Calculated properties

Compound  Space group  Case  Theory  Result  observed
scandia (Sc2O3)  Ia-3  temperature: 300  Boltzmann equation in PET-MAD, on a structure that the potential relaxed and DFT didn't  off-diagonal share of the lattice thermal conductivity at 300 K in an MLIP-based BTE calculation 10.00 %; Γ_4ph/Γ_total of heat-carrying modes (300 K, BTE, ML potential) 2.0 %; mean free path above which phonons carry half of the heat at 300 K (Boltzmann transport, machine-learned potential) 71.9 nm; a-axis lattice thermal conductivity at 300 K (BTE, machine-learned potential) 12.74 W m-1 K-1; lattice contribution to the thermal conductivity along b at 300 K (Boltzmann transport, ML interatomic potential) 12.74 W m-1 K-1; κph ∥ c (300 K, BTE, ML potential) 12.74 W m-1 K-1  thermal conductivity 18 W/(m K) (single crystal, undoped), thermal conductivity 17 W/(m K) (bixbyite, 298 K)
GeSi4C5  I-4  temperature: 300  r2SCAN  c-axis κ_lat at 300 K from first-principles Boltzmann transport (r²SCAN) 155.55 W m-1 K-1; lattice thermal conductivity enhancement on isotopic purification at 300 K (r2SCAN) 20.4 %  -
GaSiAs  P212121  -  r2SCANh  computed min. direct gap 1.25 eV; ρ_calc 4.82 g/cm3  -
Ba3Pd2S  P63/mmc  -  r2SCAN  shear modulus G 15 GPa; Young's modulus E 40 GPa  -
LiCd2  Immm  -  r2SCAN  ρ_calc 6.74 g/cm3; formation energy ΔEcp relative to the most competing phases 12 meV atom⁻¹; crystal binding energy relative to isolated atoms 1.45 eV/atom; density of states at the Fermi level 0.26 per eV per atom  -
MoSeS  P-6m2  -  HSE06  computed Eg 0.98 eV  MoSeS (Janus 1H monolayer, P3m1): optical gap 1.75 eV (monolayer, 77 K, photoluminescence)
Ca4Mn4Sn3Sb  P4mm  -  r2SCAN  highest magnetic moment on any atom 4.10 μB; saturation magnetisation μ_0M_s 0.00 T; magnitude of the spin polarisation P at the Fermi energy 0.00 %; E(lowest non-FM order) − E(FM) -146 meV per magnetic atom  -
AgGeAsSe3  Cc  -  r2SCAN  B0 30 GPa  -
ZnAl2SnP4  I-4  temperature: 300  r2SCAN+rVV10  phonon thermal conductivity κph in the direction where it is highest, from the Boltzmann equation with r2SCAN at 300 K 30.90 W m-1 K-1; isotopically pure average lattice thermal conductivity at 300 K (r2SCAN, BTE) 32.05 W m-1 K-1; four-phonon (4ph) share of scattering among the phonons responsible for heat transport at 300 K from the Peierls–Boltzmann equation in r2SCAN 6.3 %; phonon MFP at 50% of cumulative κL at 300 K from the Boltzmann transport equation with r2SCAN 784.8 nm; lattice thermal conductivity along the a axis at 300 K from the Boltzmann transport equation with r2SCAN 30.80 W m-1 K-1; b-axis lattice thermal conductivity at 300 K from the Boltzmann transport equation with r2SCAN 30.80 W m-1 K-1  -
GdFeO3  Pnma  -  r2SCAN+U  ρ_calc 7.51 g/cm3; formation energy ΔEcp relative to the most competing phases -17 meV atom⁻¹  density 7.531 g/cm³ (single crystal, X-ray density, X-ray diffraction)
Al2GeSe  I-42d  -  HSE06 with spin-orbit coupling where it matters, averaged at 300 K, over all directions  avg. mh* at the HSE06 level 0.62 m₀  -
Li6BeO4  P63mc  -  r2SCAN  magnetic moment 0.00 Bohr magnetons per atom  -
CdAsP  Pna21  temperature: 300  r2SCAN+rVV10  phonon thermal conductivity κph in the direction where it is highest, from the Boltzmann equation with r2SCAN at 300 K 6.26 W m-1 K-1; isotopically pure average lattice thermal conductivity at 300 K (r2SCAN, BTE) 5.97 W m-1 K-1; four-phonon (4ph) share of scattering among the phonons responsible for heat transport at 300 K from the Peierls–Boltzmann equation in r2SCAN 9.4 %; phonon MFP at 50% of cumulative κL at 300 K from the Boltzmann transport equation with r2SCAN 261.5 nm; lattice thermal conductivity along the a axis at 300 K from the Boltzmann transport equation with r2SCAN 6.26 W m-1 K-1; b-axis lattice thermal conductivity at 300 K from the Boltzmann transport equation with r2SCAN 5.28 W m-1 K-1  -
Y3InN2  P63/mmc  (10-12) facet  r2SCAN  vacuum work function 2.98 eV  -
Sn4As  R-3m  -  optB86b-vdW  formation energy per atom -0.01 eV/atom  -
Ca2P  R-3m  -  r2SCAN  ωp,mid/ωp,max (principal values) 1; integrated solar absorptance A_sol of an optically flat surface 76 %; luminous transmittance in daylight (200 nm film) 5 %; plasmonic quality factor −ε1/ε2 at 555 nm 0.00; power reflection coefficient at 555 nm 20 %; absolute reflectance anisotropy between polarizations at 555 nm 11 points  -
zinc blende cadmium selenide  -  temperature: 300, grain: 50  r2SCAN  c-axis κ_lat at 300 K from first-principles Boltzmann transport (r²SCAN) 8.25 W m-1 K-1; fraction of bulk lattice thermal conductivity retained at a grain size of 50 nm at 300 K (r2SCAN) 31 %  CdSe (hexagonal, point group 6mm, P63mc): thermal conductivity 6.9 W/(m K) (single crystal, along c, 293 K)
Na2Au2Zn  I4/mmm  wavelength: 633, thickness: 10  PBEsol  lowest plasma energy ħω_p over all polarisations 4.91 eV; ωp,mid/ωp,max (principal values) 0.53; power reflection coefficient at 633 nm 63 %; plasmonic quality factor −ε1/ε2 at 633 nm 9.82; CIE 1976 lightness (L*) 67; colour coordinate a* 15  -
Zr3TiSn4O12  R3m  (12-32) surface  r2SCAN  surface formation energy 0.97 J/m2  -
MnAuSn  F-43m  (310) facet  r2SCAN  vacuum work function 4.42 eV  -
2H-molybdenum disulphide  -  -  HSE06  computed min. direct gap 2.12 eV  -
RuVO4  P21/c  -  r2SCAN  formation energy per atom -1.93 eV/atom  -
TiGa3  Pm-3m  -  r2SCAN  atomic volume 15.4 Å³ per atom  TiGa3 (I4/mmm): volume 15.75 Å³/atom (diffraction)
ScNb  Pm-3m  (110) facet  r2SCAN  surface formation energy 1.42 J/m2  -
LiRu2Ir2Pd  P4/mmm  -  r2SCAN  ρ_calc 14.23 g/cm3; formation energy ΔEcp relative to the most competing phases 238 meV atom⁻¹; crystal binding energy relative to isolated atoms 5.36 eV/atom; density of states at the Fermi level 0.83 per eV per atom  -
Pd3Ag2Au3  I-4m2  -  r2SCAN  atomic volume 16.4 Å³ per atom  -
trigonal yttrium oxyfluoride  -  -  r2SCAN  atomic volume 13.1 Å³ per atom  volume 13.10 Å³/atom (diffraction)
CdZnSe2  I-42d  -  r2SCAN+rVV10  shear modulus G 21 GPa; Young's modulus E 56 GPa  -
LiTaSe2  R3m  temperature: 300  r2SCAN+rVV10  phonon thermal conductivity κph in the direction where it is highest, from the Boltzmann equation with r2SCAN at 300 K 10.32 W m-1 K-1; isotopically pure average lattice thermal conductivity at 300 K (r2SCAN, BTE) 8.11 W m-1 K-1; four-phonon (4ph) share of scattering among the phonons responsible for heat transport at 300 K from the Peierls–Boltzmann equation in r2SCAN 8.3 %; phonon MFP at 50% of cumulative κL at 300 K from the Boltzmann transport equation with r2SCAN 34.4 nm; lattice thermal conductivity along the a axis at 300 K from the Boltzmann transport equation with r2SCAN 10.32 W m-1 K-1; b-axis lattice thermal conductivity at 300 K from the Boltzmann transport equation with r2SCAN 10.32 W m-1 K-1  -
Bi8TiF6  P4/nmm  -  r2SCAN  magnetic moment 0.00 Bohr magnetons per atom  -
Ba3Bi4  P213  -  HSE06  computed Eg 0.76 eV  -
Mg4GeSi  Cmmm  (110) surface  r2SCAN  surface formation energy 0.73 J/m2  -